| Formula | Space group | Case | Functional | Result | experiment |
|---|---|---|---|---|---|
| AuBiO2 | C2/c, No. 15 | - | r2SCAN meta-GGA | formation energy per atom -0.75 eV per atom | - |
| WTe3O9 | P63, No. 173 | - | DD-r2SCANH with spin-orbit coupling | bandgap difference (lowest direct − fundamental, DD-r2SCANH) 0.02 eV | - |
| MnCrSi4 | P6222, No. 180 | - | r2SCAN meta-GGA | crystal density 5.23 g cm⁻³ | - |
| Hg3CdO4 | P-43m | (211) surface | r2SCAN meta-GGA | surface formation energy 0.39 J m-2 | - |
| Al3GaO6 | R3, No. 146 | - | r2SCAN meta-GGA | calculated band gap Eg 5.74 eV | Al3GaO6 (alloy, R-3c): band gap = 7.88 eV (film, XPS energy-loss onset) |
| CuIr4 | R-3m, No. 166 | - | r2SCAN meta-GGA | formation energy per atom 0.03 eV per atom | - |
| Ac2O3 | Cmcm, No. 63 | (112) face | r2SCAN meta-GGA | surface formation energy 0.80 J m-2 | - |
| NiFe3 | Fm-3m, No. 225 | (111) face | r2SCAN meta-GGA | surface formation energy 2.59 J m-2 | - |